[MACE-MPA-0+D3(BJ) (machine-learned potential)] BaSrTi2O6 (BST 50/50) (P4/mmm): volume = 12.4 Å³ per atom
[GGA-PBEsol] YInN2 (yttrium indium nitride) (P4/mmm): volume = 13.6 Å³ per atom
[SevenNet-l3i5 (machine-learned potential)] Ni2MnGa (I4/mmm): volume = 12.1 Å³ per atom
[PW91] intermetallic LiAg (P63/mmc): volume = 16.6 Å³ per atom; vs measured: LiAg (Pm-3m): volume = 15.90 Å³/atom (diffraction)
[GGA-PBEsol] AlIn2As3 (aluminum indium arsenide) (Cmc21): volume = 26.2 Å³ per atom
[r²SCAN] BiSeI (Pnma): volume = 35.1 Å³ per atom; vs measured: volume = 32.34 Å³/atom (293 K, diffraction)
[SevenNet-l3i5 (machine-learned potential)] Al2InGaO6 (aluminum indium gallium oxide) (R3): volume = 10.0 Å³ per atom
[GGA-PBEsol] Cr3CuN (chromium copper nitride) (Pm-3m): volume = 10.5 Å³ per atom
[GGA-PBE] Rb2PtC2 (rubidium platinum carbide) (P-3m1): volume = 27.1 Å³ per atom; vs measured: volume = 26.08 Å³/atom (diffraction)
[PET-OMat-S (machine-learned potential)] MoWSi4 (Cmmm): volume = 13.6 Å³ per atom
[PET-OMat-S (machine-learned potential)] Cr3Se4 (chromium selenide) (C2/m): volume = 20.1 Å³ per atom
[PBE+D3(BJ)] BiSbTe3 (R-3m): volume = 32.5 Å³ per atom
[GGA-PBEsol] TiVGeSi3 (C2): volume = 13.5 Å³ per atom
[PBE+D3] Ga2AlP3 (gallium aluminum phosphide) (P3m1): volume = 20.8 Å³ per atom
[GGA-PBEsol] HfNbO4 (I41/amd): volume = 10.4 Å³ per atom
[PET-OMat-S (machine-learned potential)] intermetallic BaSr3Pb4 (Cm): volume = 39.0 Å³ per atom
[GGA-PBEsol] Ca2VN3 (calcium vanadium nitride) (C2/c): volume = 13.7 Å³ per atom; vs measured: volume = 14.09 Å³/atom (293 K, diffraction)
[GGA-PBEsol] Hf3Co3Ge2Si (P-6): volume = 14.5 Å³ per atom
[r²SCAN] CaAgP (calcium silver phosphide) (P-62m): volume = 19.9 Å³ per atom; vs measured: volume = 19.93 Å³/atom (diffraction)
[GGA-PBEsol] Cs2Pb2BrCl5 (I4/mmm): volume = 36.1 Å³ per atom
[GGA-PBEsol] PtAl (P4/mmm): volume = 14.3 Å³ per atom
[r²SCAN] MgCo6Si2Ge4 (P-6m2): volume = 12.4 Å³ per atom
[GGA-PBEsol] Cu3In2GaS3Se3 (P31m): volume = 21.8 Å³ per atom
[GGA-PBE] β-lithium orthophosphate: volume = 10.1 Å³ per atom; vs measured: volume = 9.72 Å³/atom (diffraction)
[r²SCAN] Al4PSb3 (Pmm2): volume = 27.0 Å³ per atom
[GGA-PBEsol] In3Al2AsSb4 (Imm2): volume = 30.9 Å³ per atom
[SevenNet-0 (machine-learned potential)] Mo3Fe3Ge2 (molybdenum iron germanide) (Pmmm) (remark: doubtful: it relaxed to a cell whose proportions differ from the given one's by over 8%): volume = 13.8 Å³ per atom
[SevenNet-l3i5 (machine-learned potential)] rock-salt rubidium fluoride: volume = 23.7 Å³ per atom; vs measured: volume = 22.43 Å³/atom (diffraction)
[PET-OMAD-S+D3(BJ) (machine-learned potential)] BiSbSeTe2 (P2/m): volume = 28.9 Å³ per atom
[MACE-MPA-0 (machine-learned potential)] Cd2AsCl (P3m1) (remark: doubtful: it relaxed to a cell whose proportions differ from the given one's by over 8%): volume = 31.9 Å³ per atom
[MACE-MPA-0 (machine-learned potential)] TlF3 (thallic fluoride) (R-3c): volume = 17.5 Å³ per atom; vs measured: TlF3 (Pnma): volume = 12.25 Å³/atom (diffraction)
[PET-MAD-S 1.6 (machine-learned potential)] GaAlP2 (gallium aluminum phosphide) (R3m): volume = 20.4 Å³ per atom